{"formula": "bcc W", "case": "+2% (001) biaxial strain", "xc": "DFT (PBE)", "V/N [Å³/atom]": 16, "experiment": "unstrained W (Im-3m): volume 15.85 Å³/atom (diffraction)"}
{"formula": "ordered In₀.₅Ga₀.₅S", "sg": "#160", "xc": "PBE+D3(BJ)", "V/N [Å³/atom]": 24}
{"formula": "W4MoC5", "sg": "Cm", "xc": "DFT (PBEsol)", "V/N [Å³/atom]": 10}
{"formula": "Bi1 Hf2 K1 O6", "sg": "#121", "xc": "MACE-MPA-0 (machine-learned potential)", "V/N [Å³/atom]": 14}
{"formula": "α-quartz SiO₂", "xc": "rigid-ion Morse (force field)", "V/N [Å³/atom]": 13, "experiment": "volume 12.56 Å³/atom (diffraction)"}
{"formula": "ZrWN2", "sg": "P4/mmm", "xc": "MACE-MPA-0 (machine-learned potential)", "V/N [Å³/atom]": 11}
{"formula": "Sb8Se3Te", "sg": "P3m1", "case": "-2.4% biaxial strain in the (0001) plane", "xc": "r2SCAN meta-GGA", "V/N [Å³/atom]": 29}
{"formula": "Co2MnGe", "sg": "Fm-3m", "xc": "DFT (PBE)", "V/N [Å³/atom]": 12}
{"formula": "spinel FeCr₂S₄", "sg": "#227", "xc": "DFT (PBEsol)", "V/N [Å³/atom]": 16, "experiment": "volume 17.83 Å³/atom (diffraction)"}
{"formula": "Cd1 F4 In2", "sg": "#139", "xc": "r2SCAN meta-GGA", "V/N [Å³/atom]": 19}
{"formula": "ordered BeSe₀.₂₅S₀.₇₅", "sg": "#215", "xc": "revPBE+D3(BJ)", "V/N [Å³/atom]": 14}
{"formula": "As1 B3 N1 P1", "sg": "#156", "xc": "PET-MAD-S 1.6 (machine-learned potential)", "V/N [Å³/atom]": 10}